L10 NiPt (P4/mmm) by OFR2 => largest atomic moment 0.78 μB, magnetisation 0.49 T, size of the spin polarisation at Fermi level 57 %, lead of parallel spins over the best other order 33 meV per magnetic atom; vs experiment: Ni0.5Pt0.5 (alloy, Fm-3m): ordered moment 0.28 μB (for Ni, magnetic diffuse neutron scattering); NiPt (disordered, Fm-3m): saturation moment per atom 0.25 μB (disordered, vibrating sample magnetometer)
CdAl4P4Se (R3m, rhombohedral) by hybrid DFT (HSE06) => calculated least direct gap 3.14 eV, calculated band gap with spin-orbit coupling 2.13 eV
LuGa31O48 (R3) by B3LYP => calculated band gap with spin-orbit coupling 4.62 eV, density 6.43 g/cm³, energy above competing phases 75 meV/atom
Pt by r²SCAN+rVV10 => net moment 0.00 μB/atom
YInO3 (P63cm), (11-20) surface by r²SCAN+rVV10 => ionization energy 5.99 eV
Hf3Ni4As4 (Pm) by DFT (r2SCAN) => volume 15.8 Å³/atom
MgSb2O6 (P42/mnm, tetragonal) by DFT (r2SCAN) => density 5.99 g/cm³, energy above competing phases -139 meV/atom, cohesive energy 4.60 eV/atom; vs experiment: density 5.7 g/cm³ (bystromite)
pyrochlore Sc2Si2O7 (Fd-3m), interstitial Na by r²SCAN, against HSE06's band edges => defect's donor level, below the conduction-band bottom 1.02 eV, defect's deepest level, from the nearer band edge 1.02 eV
K2NiF4-type Sr2TiO4, (001) surface plane by r²SCAN+rVV10 => surface energy 0.91 J/m2
Pt2Cu (P-3m1, trigonal), (0001) surface plane, slab: large by DFT (r2SCAN) => adsorption energy of H by r2SCAN -0.38 eV, adsorption energy of OOH by r2SCAN 4.302 eV, adsorption energy of H less that of OOH by r2SCAN -4.69 eV
antiperovskite Sr3SnO, (110) surface plane by DFT (r2SCAN) => surface energy 0.73 J/m2
monoclinic AlNbO4 (C2/m, monoclinic) by hybrid DFT (HSE06) => calculated band gap 5.22 eV
Zr4Al3C6 (P63/mmc) by DFT (r2SCAN) => energy of formation -0.74 eV/atom
Ba2PdGa (R3m) by rev-vdW-DF2 => net moment 0.00 μB/atom
Rh5HgGa4 (P4/mmm), (001) surface by DFT (r2SCAN) => work function 4.30 eV
TlV4O10 (C2/m, monoclinic) by DFT (r2SCAN) => volume 13.5 Å³/atom; vs experiment: volume 13.49 Å³/atom (diffraction)